Calculated properties

Calculations on tetragonal perovskite TiSnO3 (P4mm) with DFT-r2SCAN yield a bulk modulus of 75 GPa. Experiment gives TiSnO3 (R-3) a bulk modulus of 23 GPa (synchrotron powder diffraction in a diamond anvil cell to 19 GPa). With DFT-r2SCAN, we obtain for Y3Au3Sb4 (I-43d) a net moment of 0.00 μB per atom.